Calculated properties

Crystal  Symmetry  Case  experiment  Functional  Cell volume per atom [Å^3/atom]
Bi3S3O2  I4/mmm  +0.8% biaxial strain in the (001) plane  unstrained Bi3S3O2 (I4/mmm): volume 20.31 Å³/atom (diffraction)  PET-OMat-S+D3(BJ) (machine-learned potential)  21
Ga₂Al₂N₃As  Pm, No. 6  -  -  PET-MAD-S 1.6 (machine-learned potential)  13
anhydrite (CaSO₄)  Cmcm, No. 63  uniaxially strained by +0.8% along [100]  unstrained CaSO4 (Cmcm): volume 12.72 Å³/atom (diffraction)  DFT (r2SCAN)  13
Mo₂NbSi₂  P4/mbm, No. 127  -  -  DFT (r2SCAN)  15
Cs₂AgBr  P4/mmm, No. 123  -  -  DFT-PBEsol  40
BaSi₂  P6/mmm, No. 191  uniaxially strained by -1% along [11-20]  unstrained BaSi2 (P6/mmm): volume 26.87 Å³/atom (diffraction)  AM05  24
SrGaN  P4/nmm  -  -  hybrid DFT (HSE06)  19
InN  F-43m, No. 216  uniaxially strained by -1.2% along [111]  unstrained InN (P63mc): volume 15.39 Å³/atom (diffraction)  MS0  16